{"compound": "NbAlB4", "space_group": "Pmmm", "system": "+1.2% biaxial strain in the (100) plane", "method": "DFT-PBE", "lattice parameter a [angstrom]": 3.030, "b lattice parameter [angstrom]": 3.350, "unit-cell edge length c [angstrom]": 5.347, "calculated density [g cm⁻³]": 4.991, "average nearest-neighbour interatomic distance [angstrom]": 1.974, "smallest first-neighbour distance of boron [angstrom]": 1.736}
{"compound": "Ga6Sb5As", "space_group": "P3m1", "method": "DFT-PBEsol", "calculated density [g cm⁻³]": 5.523, "average nearest-neighbour interatomic distance [angstrom]": 2.596, "lattice parameter a [angstrom]": 4.278, "unit-cell edge length c [angstrom]": 20.91, "mean bond length between the Sb site and its 4 nearest neighbours [angstrom]": 2.634}
{"compound": "Mg6S5Se", "space_group": "P3m1", "method": "AM05", "electron band mass [m_0]": 0.25}
{"compound": "La2ScAlO6", "space_group": "P4/mmm", "method": "DFT (r2SCAN)", "calculated minimum direct band gap [eV]": 3.403}
{"compound": "RhAl", "space_group": "R-3m", "method": "PET-OMat-S (machine-learned potential)", "V/N [Å^3/atom]": 14.2}
{"compound": "Mg2SnSiN4", "space_group": "I-4", "method": "DFT-PBE", "orientationally averaged effective hole mass (harmonic average) [m_0]": 1.061}
{"compound": "Ca2BiTaO6", "space_group": "P4/mmm", "method": "DFT-PBE", "V/N [Å^3/atom]": 15.2}
{"compound": "α-iron sesquioxide", "system": "(0001) in-plane biaxial strain of +3%", "method": "MACE-MPA-0 (machine-learned potential)", "V/N [Å^3/atom]": 11.2, "observed": "unstrained Fe2O3 (R-3c): volume = 10.06 Å³/atom (diffraction)"}
{"compound": "ScNbSn4", "space_group": "F222", "system": "(010) in-plane biaxial strain of +2%", "method": "DFT-PBE", "electronic density of states near the Fermi level (within about 0.2 eV) [states/eV per atom]": 0.492, "E_strained − E_unstrained [meV atom⁻¹]": 12.04, "average in-plane stress (σ_xx + σ_yy)/2 (tensile > 0) [GPa]": 4.173}
{"compound": "Ba2Au3Sb3O8", "space_group": "R32", "system": "at 2.5 GPa", "method": "DFT-PBE", "lattice parameter a [angstrom]": 8.999, "unit-cell edge length c [angstrom]": 11.11, "calculated density [g cm⁻³]": 8.689, "average nearest-neighbour interatomic distance [angstrom]": 2.278, "maximum distance from Sb to its first-shell neighbors [angstrom]": 2.280, "relative volume change [%]": -2.542}
{"compound": "Al5As2Sb3", "space_group": "I-4m2", "method": "SevenNet-l3i5 (machine-learned potential)", "V/N [Å^3/atom]": 27.8}
{"compound": "MoReS2Te2", "space_group": "P3m1", "system": "under biaxial strain of -4.5% in the (0001) plane, other dimensions fixed", "method": "optB88-vdW", "electronic density of states near the Fermi level (within about 0.2 eV) [states/eV per atom]": 0.340}
{"compound": "Zn3As2 (trizinc diarsenide)", "space_group": "Pn-3m", "method": "DFT (r2SCAN)", "electronic density of states near the Fermi level (within about 0.2 eV) [states/eV per atom]": 0.120}
{"compound": "L10 PdZn", "space_group": "P4/mmm", "system": "-0.8% strain applied along the [001] axis", "method": "DFT-PBEsol", "lowest zone-centre optic mode frequency (negative when imaginary) [cm-1]": 181.7}
{"compound": "GaS (gallium monosulfide)", "system": "nanosheet", "method": "HSE06@PBE", "ionization energy [eV]": 6.45}
{"compound": "BaH2", "space_group": "Pnma", "system": "+1.2% uniaxial strain along [100]", "method": "optB88-vdW", "calculated minimum direct band gap [eV]": 3.577}
{"compound": "Nb (niobium metal)", "system": "at 8 GPa", "method": "WC", "electronic density of states near the Fermi level (within about 0.2 eV) [states/eV per atom]": 1.415, "Fermi velocity averaged over the Fermi surface [10⁵ m/s]": 5.950}
{"compound": "Ni3Cu3Sn2", "space_group": "Pm", "method": "LAK", "electronic density of states near the Fermi level (within about 0.2 eV) [states/eV per atom]": 0.484}
{"compound": "Ta2O5 (tantalum(V) oxide)", "space_group": "Cmmm", "method": "CHGNet 0.3.0 (machine-learned potential)", "remark": "doubtful", "total-energy difference E − E_Pmm2 [meV atom⁻¹]": -42.85}
{"compound": "GeSi2O6", "space_group": "C2", "method": "DFT-PBE", "V/N [Å^3/atom]": 13.6}
{"compound": "NaCuB2Te4", "space_group": "I422", "system": "at 8 GPa", "method": "DFT-PBE", "electronic density of states near the Fermi level (within about 0.2 eV) [states/eV per atom]": 0.145}
{"compound": "ScYAlN3", "space_group": "P3m1", "method": "DFT-PBE", "orientationally averaged effective hole mass (harmonic average) [m_0]": 0.433}
{"compound": "ScInAlGaN4", "space_group": "Imma", "method": "DFT-PBEsol", "remark": "doubtful: the k-points may have missed a band edge, or a crossing of bands", "calculated VBM–CBM gap [eV]": 1.93}
{"compound": "NiCu9Al2", "space_group": "P-3m1", "system": "at 2.5 GPa", "method": "DFT-PBE", "electronic density of states near the Fermi level (within about 0.4 eV) [states/eV per atom]": 0.370}